Calculated properties

Formula; Space group; System; Functional; Remark; Result; experiment
α-titanium; P6_3/mmc; -; BEEF-vdW; -; average volume per atom 17.3 A^3/atom; volume 17.66 Å³/atom (diffraction)
YRhNi2; C2/m; -; DFT-r2SCAN; -; "volumetric mass density 8.626 g/cm3; average distance from each atom to its closest neighbor 2.748 angstrom; average distance between Y and its 12 nearest neighbours 2.761 angstrom"; -
Sr2SiGeO6; Fm-3m; -; DFT (LDA); -; optical birefringence (extraordinary minus ordinary) 0.000; -
Na2Mg2PSb; P4mm; -; DFT-r2SCAN; -; effective mass of electrons 0.29 m0; -
Li2InI3; P-4m2; at a pressure of 4 GPa; BEEF-vdW; -; average volume per atom 30.0 A^3/atom; -
Ni2RhAl; P4/mmm; -; PET-OMat-S (machine-learned potential); without LO-TO splitting; highest Γ-point phonon frequency 327 cm⁻¹; -
Hf5In; P-62m; -; optB86b-vdW; -; average volume per atom 21.7 A^3/atom; -
Nb4Mo3Pt; Pmmm; biaxially strained by +4.5% in the (001) plane; DFT (LDA); -; average volume per atom 16.8 A^3/atom; -
Li2TiI6; R-3; -; RS-DDH; -; calculated E_gap 2.03 eV; -
La2GaSi2; P4/mbm; keeping the Y2GaSi2 lattice; DFT-PBEsol; -; "phonon-limited in-plane resistivity ρ_ab at 300 K 66.53 μΩ-cm; 300 K lattice-scattering resistivity along c 33.59 μΩ-cm; electron-phonon coupling strength λ 0.530; conduction-electron mean free path at 300 K 4.997 nm"; -
TiMo3S5Te3; P3m1; -; DFT (LDA); -; average volume per atom 19.5 A^3/atom; -
ZnPtNi2N; P4/mmm; -; DFT-r2SCAN; -; average volume per atom 11.3 A^3/atom; -
zinc-blende SrO; F-43m; -; DD-r²SCANH; -; calculated E_gap 5.31 eV; SrO (Fm-3m): band gap 5.8 eV
SrCaNi2Ag2Si4; C222; -; DFT-PBEsol; -; B_0 101 GPa; -
Cs2KH6N3; Cm; -; DFT-HSE06; -; highest Γ-point phonon frequency of the simulation cell 3494 cm⁻¹; -
ScAlO3 (scandium aluminate); R3c; -; vdW-DF3-opt2; -; average volume per atom 9.9 A^3/atom; ScAlO3 (Pnma): volume 9.30 Å³/atom (293 K, diffraction)
CdGaPSe; R3m; -; PBEsol on HSE06 bands + SOC; -; "electron mobility averaged over all directions at 300 K 1591 cm²/Vs; in-plane (basal) electron mobility at 300 K 1658 cm²/Vs; c-axis electron mobility at 300 K 1457 cm²/Vs; directionally averaged hole mobility at 300 K 148.6 cm²/Vs; hole mobility in the ab plane at 300 K 190.1 cm²/Vs; c-axis hole mobility at 300 K 65.51 cm²/Vs"; -
In3AlP2As2; P3m1; under uniaxial strain of -3% in the [1-100] direction; DFT-r2SCAN; -; average volume per atom 25.3 A^3/atom; -
SiGeO4; P1; at 6 GPa; MACE-MPA-0 (machine-learned potential); -; average volume per atom 12.0 A^3/atom; -
In2TlAl2Sb5; Imm2; -; DFT-PBEsol; -; B_0 45 GPa; -
ScAu2Sn; P4/mmm; -; PBEsol+SOC; -; "density of electronic states g(E) within roughly 0.2 eV on either side of the Fermi level 0.563 states/eV per atom; mean Fermi speed 6.269 10⁵ m/s"; -
Ga4Al3N7; R3m; -; PET-OMAD-S (machine-learned potential); -; "shear modulus (VRH average) 105.2 GPa; Hill-averaged Young's modulus 265.8 GPa; C11 355.2 GPa; C12 116.3 GPa; C13 87.10 GPa; C33 386.8 GPa"; -
Ge5Si; Imm2; -; DFT-r2SCAN; without LO-TO splitting; highest Γ-point phonon frequency 395 cm⁻¹; -
RbCaH2F; P4/mmm; -; DFT (LDA); -; calculated E_gap 2.68 eV; -